Calculated properties

We ran GGA-PBEsol on ZrWGe2 (P-6m2, hexagonal) (remark: without LO-TO splitting) and found that its maximum zone-center phonon frequency (no LO-TO splitting) is 276 cm⁻¹.

When copper (Cu) ((110)-plane biaxial strain: +1.5%) is calculated with r²SCAN, the ρ(300 K) is 1.8 μΩ-cm. In experiments on unstrained Cu (fcc, Fm-3m), the resistivity is 1.7 μΩ cm (bulk).

We ran GGA-PBEsol on Sn2Cr (I4/mmm, tetragonal) and found that its stiffness matrix element C13 is 87.35 GPa, its stiffness matrix element C33 is 152.1 GPa, its stiffness matrix element C44 is 84.41 GPa, its Poisson's ratio (Hill) is 0.261, its longitudinal acoustic velocity (polycrystalline average) is 4.795 km/s and its aggregate shear-wave velocity VS is 2.729 km/s.

When ordered TiSi0.75Ge0.25 (Cm, monoclinic) is calculated with r²SCAN, the ΔEf is -0.75 eV per atom.

We ran PET-MAD-S 1.6+D3(BJ) (machine-learned potential) on BaSe2Te (Cc, monoclinic) (remark: doubtful: it relaxed to a cell whose proportions differ from the given one's by over 8%) and found that its bulk modulus B is 21 GPa.

When ordered Mo0.5W0.5GeSi (C2/m, monoclinic) is calculated with HSE06, the ΔEf is -0.23 eV per atom.

We ran GGA-PBEsol on Sr2CdPSb (Cmc21) and found that its aggregate shear-wave velocity VS is 2.254 km/s and its θD from the mean sound velocity is 241.9 K.

We ran GGA-PBEsol on VBaPO6 (P312, trigonal) and found that its lowest optical-branch frequency at the BZ center (negative for an imaginary mode) is -112.1 cm⁻¹, its average ε∞ is 4.685 and its polarization-averaged long-wavelength refractive index is 2.165.

We ran LDA on PtTiZr2 (P4/mmm, tetragonal) and found that its lowest optical-branch frequency at the BZ center (negative for an imaginary mode) is 115.3 cm⁻¹.

We ran r²SCAN on WTiN2 (Pmm2, orthorhombic) (remark: without LO-TO splitting) and found that its maximum zone-center phonon frequency (no LO-TO splitting) is 635 cm⁻¹.

When W4CuGa (I422) is calculated with MACE-MPA-0 (machine-learned potential), the stiffness matrix element C44 is 121.5 GPa, the Poisson's ratio (Hill) is 0.371, the longitudinal acoustic velocity (polycrystalline average) is 5.026 km/s, the aggregate shear-wave velocity VS is 2.277 km/s and the θD from the mean sound velocity is 311.1 K.

When PtTa2 (I4/mcm, tetragonal) is calculated with optB86b-vdW, the mean atomic volume is 17.6 Å³ per atom.

We ran LDA on Sn3AsO4F3 (R3, rhombohedral) and found that its calculated Eg (direct) is 3.552 eV.

We ran r²SCAN on YSc3O8 (Cm) (+1.6% biaxial strain in the (010) plane) (remark: without LO-TO splitting) and found that its maximum zone-center phonon frequency (no LO-TO splitting) is 939 cm⁻¹.

We ran LDA on magnesium gallium selenide (MgGa2Se4) (R-3m, rhombohedral) (keeping the MgAl2Se4 lattice) (remark: without LO-TO splitting) and found that its maximum zone-center phonon frequency (no LO-TO splitting) is 327 cm⁻¹.

We ran GGA-PBEsol on PbTi4Ge (P-6m2, hexagonal) and found that its mean atomic volume is 16.9 Å³ per atom.

When wurtzite zinc telluride (P6_3mc, hexagonal) ([11-20], [0001] shear strain component = +3.6%) is calculated with WC, the energy relative to the unstrained structure is 2.203 meV per atom and the shear stress is 0.691 GPa.

When TaZr2N3 (Immm, orthorhombic) is calculated with GGA-PBEsol, the density of states N(E) averaged over approximately EF ± 0.2 eV is 0.354 states/eV per atom, the polycrystalline shear modulus in the Voigt-Reuss-Hill approximation is 161.3 GPa, the Hill-averaged Young's modulus is 409.8 GPa, the Poisson's ratio (Hill) is 0.270, the longitudinal acoustic velocity (polycrystalline average) is 7.177 km/s and the aggregate shear-wave velocity VS is 4.029 km/s.

We ran AM05+SOC on cubic Laves phase Ni2La and found that its density of states N(E) averaged over approximately EF ± 0.2 eV is 0.591 states/eV per atom.

We ran r²SCAN on SrRh2As2 (I4/mmm) and found that its D_calc is 7.391 g/cm^3, its mean distance to the closest neighbouring atom is 2.620 angstrom, its a is 4.038 angstrom, its unit-cell edge length c is 12.21 angstrom and its average Rh-site bond length (4 nearest neighbors) is 2.448 angstrom. Measurements on it find a = 4.112, c = 11.431 Å (single crystal, single-crystal X-ray diffraction).

When magnesium cyanamide (MgCN2) (R-3m, rhombohedral) is calculated with SCAN, the calculated Eg (direct) is 5.070 eV.

When 3R-CuLaO2 is calculated with PET-OMAD-S (machine-learned potential) (remark: without LO-TO splitting), the maximum zone-center phonon frequency (no LO-TO splitting) is 626 cm⁻¹. In experiments on it, the highest zone-centre phonon is 652 cm⁻¹ (3-layer polytype, powder, Raman).

We ran HSE06 on strontium yttrium oxide (SrY2O4) (Fd-3m, cubic) and found that its mean atomic volume is 16.6 Å³ per atom. In the lab, SrY2O4 (Pnma) shows a volume of 14.58 Å³/atom (diffraction).

We ran PET-OMat-S (machine-learned potential) on ordered Sr0.5Ca0.5PbTe0.5SeS0.5 (Pm, monoclinic) and found that its bulk modulus B is 42 GPa.